ceria (cerium(IV) oxide), (111)-oriented surface, slab thickness = 12.5 Å | HSEsol | ionization potential 7.30 eV [measured: CeO2 (Fm-3m): ionisation energy = 7.7 eV (film, (111) face, photoelectron spectroscopy)]
A-type Y2O3 [P-3m1], (10-11) surface, 11.1 Å film | r2SCAN+D3(BJ) | surface energy 2.31 J/m² [measured: Y2O3 (cubic, Ia-3): mean surface energy = 1.66 J/m² (surface enthalpy)]
SnNiPd, (010) surface slab, around 9 Å in thickness, indices relative to the ordered structure's axes, outermost Pd exchanged for Cu | vdW-DF-cx | theoretical band gap 0.00 eV
tetragonal Al2CoTi2 [I4mm], neutral Al monovacancy (4-fold site), 25-atom simulation cell | r2SCAN+rVV10 | density of states within about 0.4 eV of the Fermi level 0.792 states/eV per atom
rhombohedral Al6In2As3Sb5 [R3m], Si replacing Sb (site 5 of 5), site fraction 1/15 | r2SCAN+D3(BJ)-ATM+SOC (remark: doubtful: it includes the strain energy of another functional's geometry) | substitution energy 1.19 eV
MgIrGe [P-62m] | r²SCAN | density of states within about 0.4 eV of the Fermi level 0.308 states/eV per atom
cubic HfScBa2O6 [Fm-3m], neutral Sc self-interstitial, 30 atoms per supercell, pure elements as reference | PBEsol | formation energy -5.81 eV
tetragonal Pd5MnMg4(110) slab [P4/mmm], slab thickness = 6.4 Å | HSE12s (remark: not the ground state) | net magnetic moment 0.46 μB per atom
ZrCu7Al5 [C2], neutral Al vacancy (next to 6 Al, 7 Cu and 1 Zr), 26-atom cell | EV93 | density of states within about 0.4 eV of the Fermi level 0.379 states/eV per atom
orthorhombic SnMg4Se5 [Imm2] | PBEsol | mean electron effective mass 0.69 electron masses
tetragonal Bi4Ni(101) slab [P4/nbm], slab thickness = 9.0 Å | HSE06 | work function 4.03 eV
LaCu10In [Pmmm], neutral Cu vacancy (site 3 of 5), 24-atom cell, from the pure elements | SCAN+rVV10 (remark: doubtful: it includes the strain energy of another functional's geometry) | formation energy 0.85 eV
monoclinic ZnCu2SiSSe3(010) slab [Cm], slab thickness = 15.4 Å | TM (remark: doubtful: it includes the strain energy of another functional's geometry) | surface energy 0.57 J/m²
rhombohedral YLaAsSb(11-20) slab [R3m], slab thickness = 8.6 Å | r2SCAN+SOC (remark: doubtful: it includes the strain energy of another functional's geometry) | surface energy 1.11 J/m²
WPd3, (100) film, about 9 Å thick ({0001} on the underlying hexagonal axes), with Au for the outermost Pd | r²SCAN | work function 5.17 eV
monoclinic Mo4Bi3YN12 [C2] | WC (remark: doubtful: it includes the strain energy of another functional's geometry) | formation energy -0.21 eV per atom